## cubic BAs in F-43m, -0.8% biaxial strain in the (001) plane
GFN1-xTB (tight binding) results
V/N: 12.9 A^3/atom
experimental value: unstrained BAs (F-43m): volume 13.63 Å³/atom (diffraction)

## Nb2Pb4C3Ge3 in #156
r2SCAN results
formation energy from the elements: 0.66 eV per atom

## SrCd2As2 in P-3m1, on the lattice of SrCd2P2
PBE results
remark: without LO-TO splitting
maximum zone-center phonon frequency (no LO-TO splitting): 181 cm⁻¹

## GeS, sheet
LDA (VWN) results
calculated direct band gap: 1.803 eV

## PtMnSb in #119
PBE results
remark: not the ground state
V/N: 20.3 A^3/atom
experimental value: PtMnSb (F-43m): volume 19.81 Å³/atom (diffraction)

## cesium hexafluorogermanate (Cs2GeF6) in #225
PBEsol results
formation energy from the elements: -2.81 eV per atom

## BST50 (BaSrTi2O6) in #123, -0.5% equibiaxial strain in (110)
rigid-ion Morse (force field) results
strain energy: 0.693 meV/atom
avg. in-plane stress (+ = tension): -1.785 GPa

## Zn2SSe in #115, +3% biaxial strain in (100), no Poisson relaxation
PBEsol results
calculated direct band gap: 1.205 eV